Computed values

potassium iodide (Cmcm, No. 63) by rev-vdW-DF2 → computed minimum direct band gap 3.637 eV; vs experimental value: KI (Fm-3m): band gap = 6.32 eV (from Wannier series limit, n=1 and 2 lines, optical exciton series)
sulfur (P3₁21, No. 152) by DFT-PBE (remark: without LO-TO splitting) → top zone-centre optical mode 487 cm^-1; vs experimental value: S (orthorhombic (rhombic), Fddd): highest zone-centre phonon = 477 cm⁻¹ (100 K, Raman-active Ag internal mode, Raman scattering)
RbKSn₂O₃ (R-3m, No. 166), -1% biaxial strain in the (0001) plane by HSE06@PBE → computed band gap 1.6 eV
TiW₃Al₂C₂ (P-6m2, No. 187) by DFT-PBE (remark: doubtful: it includes the strain energy of another functional's geometry) → configurational energy (P3m1 ordering taken as zero) 16.93 meV per atom
1T-titanium disulfide by DFT-HSE06 → computed minimum direct band gap 1.097 eV
B₃Al₃PSb₅ (P3m1, No. 156) by PET-MAD-S 1.6 (machine-learned potential) → heat of formation 0.1 eV atom⁻¹
Sn3Si5 (P3m1) by DFT-PBE → cell volume per atom 26 Å^3/atom
2H-WSe2 (P63/mmc) by GW (G₀W₀@PBE) (remark: doubtful) → computed band gap 1.2 eV; vs experimental value: band gap = 1.2 eV (layer-type)
orthorhombic vanadium pentoxide (Pmmn, No. 59) by LAK → computed minimum direct band gap 2.307 eV; vs experimental value: smallest direct gap = 2.3 eV (powder, diffuse reflectance)
PtZrSe₄, sheet by DFT-r2SCAN (remark: doubtful: it includes the strain energy of another functional's geometry) → heat of formation -0.9 eV atom⁻¹
double perovskite Cs2AgInF6 (Fm-3m) by DFT-PBEsol (remark: doubtful) → directionally averaged hole effective mass (harmonic mean) 1.850 m_e
Au2AgSn (Amm2) by MACE-MPA-0 (machine-learned potential) (remark: without LO-TO splitting) → top zone-centre optical mode 124 cm^-1
SnGeO4 (P2/c) by GW (G₀W₀@PBE) → computed band gap 3.4 eV
TiMo (R-3m, No. 166), at 1.5 GPa by SevenNet-0 (machine-learned potential) (remark: doubtful: it relaxed to a cell whose proportions differ from the given one's by over 8%) → cell volume per atom 17 Å^3/atom
YAlO3 (R-3c), +1% biaxial strain in the (0001) plane by DFT-PBEsol (remark: doubtful) → lowest zone-center optical phonon frequency (negative if imaginary) 42.89 cm^-1
SrHfMo₂P₆ (Pma2, No. 28) by DFT-PBE → D(E) averaged from about 0.4 eV below to about 0.4 eV above EF 0.402 states/eV per atom
Ti₂N₂O (Cmc2₁, No. 36), -3% biaxial strain in the (100) plane by DFT-PBEsol (remark: doubtful) → directionally averaged hole effective mass (harmonic mean) 2.131 m_e
Cd₃SSeTe (Imm2, No. 44) by HSE06@PBE → computed band gap 1.1 eV
NbWS₄ (Cm, No. 8), -4.5% uniaxial strain along [010] by rev-vdW-DF2 → cell volume per atom 18 Å^3/atom
MoTa2VO8 (Cm), -0.5% biaxial strain in the (001) plane by DFT-PBE → longest center-to-vertex distance in the Mo coordination polyhedron 1.773 Å, out-of-plane strain ε⊥ for the (001) orientation 0.448 %
calcium peroxide (I4/mmm, No. 139) by optB88-vdW → electron effective mass m* 1.47 m_e
ScGaAl₂O₆ (R3, No. 146) by DFT (LDA) → computed minimum direct band gap 4.102 eV
rhombohedral chromium tribromide by HSEsol → magnetic moment 0.8 μ_B/atom; vs experimental value: saturation moment per atom = 0.75 μB (extrapolated to 0 K)
VPtS₂Se₂, sheet by DFT-PBE → E_vac − EF 5.3 eV
ordered PbSi₁.₅Ge₂.₅ (I-4m2, No. 119) by rev-vdW-DF2 → bulk modulus 52 GPa
Ga₈N₅P₃ (P3m1, No. 156), +1.5% biaxial strain in the (0001) plane by PET-OMAD-S+D3(BJ) (machine-learned potential) → energy difference ΔE with respect to the unstrained lattice 4.707 meV per atom, average in-plane normal stress (+ tensile, − compressive) 3.516 GPa
zinc-blende ZnS (F-43m) by GW (G₀W₀@PBE) → computed minimum direct band gap 3.395 eV; vs experimental value: band gap = 3.54 eV (β, 300 K)
ordered Ge₀.₂₅Si₀.₇₅O₂ (C2, No. 5), +1% biaxial strain in the (001) plane by HSE06@PBE → computed minimum direct band gap 6.549 eV
Hf2ZrTi2N5 (I4/mmm), +0.75% biaxial strain in the (001) plane by DFT-PBE → D(E) averaged from about 0.2 eV below to about 0.2 eV above EF 0.407 states/eV per atom
A-type gadolinium oxide, -1% uniaxial strain along [11-20] by rigid-ion Morse (force field) → energy difference ΔE with respect to the unstrained lattice -0.725 meV per atom, uniaxial stress (tension positive) 1.665 GPa
hexagonal Li3Sb (P63/mmc), at 4.5 GPa by HSE06@PBE → computed band gap 0.7 eV; vs experimental value: Li3Sb (α, Na3As type, P63/mmc) at ambient pressure: band gap = 1.0 eV (thermal gap, approximate)
ordered GaP₀.₇₅As₀.₂₅ (Cm, No. 8) by GFN1-xTB (tight binding) → isotropic shear modulus μ (Hill approximation) 35.75 GPa, Hill-averaged Young's modulus 90.91 GPa